DFT results

Q: What does r2SCAN+rVV10 give for a V-phase Sc₂AlSi₂(301) slab?
A: The surface energy is 1.63 J/m2.

Q: What does r2SCAN+rVV10, from the Fermi surface give for C14 HfAl₂ [No. 194]?
A: The mean plasma frequency is 2.24 eV.

Q: What does DFT-r2SCAN give for KNaMg2Si4O10F2 [C2/m]?
A: The formation energy is -3.08 eV/atom.

Q: What does Boltzmann equation in r2SCAN, with Li's mass set to 1 give for Li4Ca2MgSi2N6 [C2/m] (temperature: 300, mass of: Li, mass: 1.0)?
A: The share of the lattice thermal conductivity that is tunnelling between modes at 300 K by the Boltzmann equation in r2SCAN, with one element's mass changed is 3.00 %, the share of the heat-carrying phonons' scattering that is by four-phonon collisions at 300 K by the Boltzmann equation in r2SCAN, with one element's mass changed is 8.0 %, the free path beyond which half of the heat is carried at 300 K by the Boltzmann equation in r2SCAN, with one element's mass changed is 39.9 nm, the lattice thermal conductivity along a at 300 K by the Boltzmann equation in r2SCAN, with one element's mass changed is 12.73 W/(m K), the lattice thermal conductivity along b at 300 K by the Boltzmann equation in r2SCAN, with one element's mass changed is 10.40 W/(m K) and the lattice thermal conductivity along c at 300 K by the Boltzmann equation in r2SCAN, with one element's mass changed is 12.03 W/(m K).

Q: What does r2SCANh give for RbTbO₂ [No. 166]?
A: The volume is 17.2 Å³/atom.

Task: estimate the DFT-r2SCAN result for a CaHgSn(20-23) slab [No. 186].
Answer: surface energy 0.78 J/m2

Task: estimate the HSEsol result for MgHgO₂ [No. 166].
Answer: static dielectric constant 7.9

Q: What does Boltzmann equation in r2SCAN+rVV10 give for ScGe₃Te₆ [No. 11]?
A: The share of the lattice thermal conductivity that is tunnelling between modes at 300 K by the Boltzmann equation in r2SCAN is 13.23 % and the mean width of the phonons, as a share of their frequency, at 300 K by the Boltzmann equation in r2SCAN is 2.84 %.

Task: estimate the r2SCAN+U result for Ag2CuFeO4 [P2/m].
Answer: free path beyond which half of the heat is carried at 300 K by the Boltzmann equation in r2SCAN+U 51.6 nm and share of the heat-carrying phonons' scattering that is by four-phonon collisions at 300 K by the Boltzmann equation in r2SCAN+U 17.0 %

Q: What does DFT-r2SCAN give for Nb₅Si₃B [No. 193]?
A: The phonon-limited resistivity at 300 K along the best direction is 34.98 μΩ cm.

Q: What does r2SCAN+rVV10 give for BaPd₃Sb₂ [No. 12]?
A: The net magnetic moment is 0.00 μB/atom.

Q: What does r2SCAN+rVV10 give for La₂Th₃ [No. 166]?
A: The net magnetic moment is 0.00 μB/atom.

Task: estimate the DFT-r2SCAN result for K4OsO6 [R-3c].
Answer: volume 16.9 Å³/atom

Task: estimate the DFT-r2SCAN result for Ba₂CdAs₂ [No. 36].
Answer: volume 32.9 Å³/atom
Experiment gives it a volume of 32.18 Å³/atom (150 K, diffraction).

Task: estimate the HSEsol, of the electrons alone, at long wavelengths result for Ag2BeSiTe4 [I-4].
Answer: birefringence 0.027 and refractive index 2.898

Q: What does DFT-r2SCAN give for the (11-23) surface of Ho3VO6 [R-3] (remark: may be polar)?
A: The surface energy is 1.38 J/m2.

Q: What does DFT-r2SCAN give for a TiW₃P₄(11-21) slab [No. 187]?
A: The surface energy is 2.28 J/m2.

Task: estimate the r2SCAN+U+rVV10 result for iron oxychloride (FeOCl) [No. 59].
Answer: highest vibration at Γ, without the longitudinal shift 660 cm⁻¹, share of the strongest infrared line in the strength of all 50 %, strength of the strongest infrared line 946 km/mol per formula unit, strength per volume of all the infrared lines 38.26 km/mol per Å³ and frequency of the strongest infrared line 480 cm⁻¹

Task: estimate the DFT-r2SCAN result for a MgCdZn₂S₄(110) slab [No. 121].
Answer: surface energy 0.55 J/m2

Task: estimate the r2SCANh result for AlTa₂O₆ [No. 14].
Answer: theoretical band gap 1.23 eV

Task: estimate the DFT-r2SCAN result for O3-sodium chromite [No. 166].
Answer: net magnetic moment 0.00 μB/atom

Q: What does DFT-r2SCAN give for SrLaIr [P21/m]?
A: The bulk modulus is 40 GPa.

Q: What does DFT-r2SCAN give for a Sr₄Nb₂O₉(0001) slab [No. 176] (remark: may be polar)?
A: The surface energy is 1.51 J/m2.

Task: estimate the r2SCAN+rVV10 result for Ba₂SnTe₃ [No. 12].
Answer: bulk modulus 34 GPa

Q: What does r2SCAN+rVV10 give for CsTl₄Sb₂ [No. 65]?
A: The density is 8.13 g/cm³, the energy above competing phases is 29 meV/atom, the cohesive energy is 2.43 eV/atom and the states at Fermi level is 0.31 per eV per atom.

Task: estimate the DFT-HSE06 result for CdAl₄O₇ [No. 15].
Answer: theoretical band gap 4.92 eV

Task: estimate the r2SCANh, of the electrons alone, at long wavelengths result for Ti₂SnO₆ [No. 58].
Answer: birefringence 0.217 and refractive index 2.310

Task: estimate the DFT-r2SCAN result for Sr₂Ti₃O₈ [No. 12].
Answer: density 4.29 g/cm³, energy above competing phases 46 meV/atom and cohesive energy 6.48 eV/atom

Task: estimate the DFT-r2SCAN result for Na2ZnSiO4 [Pc].
Answer: static dielectric constant 5.8

Task: estimate the HSE06+D3 result for antimony trioxide (Sb₂O₃) [No. 227].
Answer: net magnetic moment 0.00 μB/atom

Task: estimate the r2SCAN+U result for Magnéli phase tetravanadium heptoxide (remark: without LO-TO splitting).
Answer: highest zone-center phonon frequency 717 cm-1

Q: What does DFT-r2SCAN give for trigonal yttrium oxysulfide?
A: The theoretical least direct gap is 3.78 eV.